As measured, unstrained SnSe2 (1T layered hexagonal (trigonal), P-3m1) has a band gap of 1.0 eV (optical absorption). GW (G0W0@HSE06) predicts that 1T-stannic selenide [P-3m1, No. 164] (uniaxial strain ε = +0.75% along [1-100]) has a calculated band gap E_g of 1.45 eV. r2SCAN+D3(BJ) predicts that rhombohedral Bi6WO12 [R-3, No. 148] has a calculated band gap E_g of 2.71 eV. r2SCAN meta-GGA gives trigonal GaAl3B2Sb6 [P3m1, No. 156] a calculated band gap E_g of 0.00 eV. WC predicts that monoclinic TaMo [C2/m, No. 12] (remark: doubtful: it includes the strain energy of another functional's geometry) has a heat of formation of -0.15 eV/atom. r2SCAN meta-GGA gives InAlN2 [I-42d] (-1.5% uniaxial strain along [001], other dimensions held) an average nearest-neighbor distance ⟨d_NN⟩ of 1.954 Å, a shortest In–neighbor distance in the first coordination shell of 2.156 Å and a maximum distance from In to its first-shell neighbors of 2.156 Å. DFT (PBEsol) predicts that HgZn2Te3 [C2] has a heat of formation of -0.21 eV/atom. HISS predicts that rhombohedral Sn5SSe3Te [R3m, No. 160] (uniaxial strain ε = -0.75% along [0001]) has a volume of 28.2 A^3/atom. PET-MAD-S 1.6 (machine-learned potential) gives rhombohedral InGa4P2Bi3 [R3m, No. 160] a K_0 of 50 GPa. revTPSS gives Ag3AuTeSe [R3] (+0.8% biaxial strain in the (0001) plane) a calculated band gap E_g of 0.32 eV. r2SCAN meta-GGA gives tetragonal AgCuMgSnTe4 [I-4, No. 82] (uniaxially strained by +2% along [001], zero transverse strain) an energy relative to the unstrained structure of 2.215 meV per atom and a σ (uniaxial, tension positive) of 1.107 GPa. r2SCAN+rVV10 gives rhombohedral In4AlPAs4 [R3m, No. 160] a conduction-band effective mass of 0.05 m0. mBEEF gives Ba2SrO3 [Immm] a conduction-band effective mass of 0.54 m0. DFT-LDA gives Cs2PoBr2Cl4 [I4/mmm] (remark: doubtful: it includes the strain energy of another functional's geometry) a ΔE_mix vs. Fm-3m Cs2PoBr6 and Fm-3m Cs2PoCl6 of 3.915 meV per atom. PET-OMAD-S (machine-learned potential) predicts that Mo3Ir [Pm-3n] (remark: without LO-TO splitting) has a highest-frequency Γ mode without LO–TO splitting of 264 cm-1. r2SCAN+D3(BJ) predicts that Zn2TeCl2 [C2/m] has a density of states within about 0.4 eV of the Fermi energy of 0.113 states/eV per atom. PET-OMat-S (machine-learned potential) gives orthorhombic IrSi2 [Cmce, No. 64] a heat of formation of -0.46 eV/atom. AM05 gives tetragonal VGa3 [I4/mmm, No. 139] (remark: doubtful: it includes the strain energy of another functional's geometry) a heat of formation of -0.25 eV/atom. HSE06 hybrid DFT predicts that cubic Cu3PSe4 (copper selenophosphate) [P-43m, No. 215] has a lowest optical phonon frequency at Γ (imaginary shown as negative) of 48.20 cm-1. Experimentally, Fe3Pt (Pm-3m) has an ordered moment of 2.7 μB (ordered fcc, for Fe). BEEF-vdW gives L12-ordered Fe3Pt a density of states within about 0.4 eV of the Fermi energy of 1.082 states/eV per atom, a spin polarisation near the Fermi level of -62.22 % and a largest atomic spin magnetic moment of 2.752 Bohr magnetons. LDA+U gives MgMoO4 [I41/amd] (remark: doubtful: it includes the strain energy of another functional's geometry) a total energy with respect to the Cmcm structure of 71.53 meV per atom. HSE06 hybrid DFT predicts that tetragonal BeMg3S4 [I-42m, No. 121] has a calculated min. direct gap of 4.534 eV. HSE06 hybrid DFT gives rhombohedral CdHgZn2S4 [R3m, No. 160] (uniaxial strain ε = -1.5% along [11-20]) an average transverse strain of 0.474 %. r2SCAN meta-GGA predicts that tetragonal Ti3ReAu2 [P4/mmm, No. 123] has a theoretical density of 12.21 g/cm^3, an average nearest-neighbor distance ⟨d_NN⟩ of 2.741 Å, an a-axis length of 3.118 Å, a unit-cell edge length c of 10.12 Å and an avg. NN distance at the Au site (14 neighbors) of 3.008 Å. DFT-LDA gives monoclinic Ni3Sn4 [C2/m, No. 12] (shear strain of +3.6% between the [010] and [100] directions) a lowest optical phonon frequency at Γ (imaginary shown as negative) of 98.86 cm-1.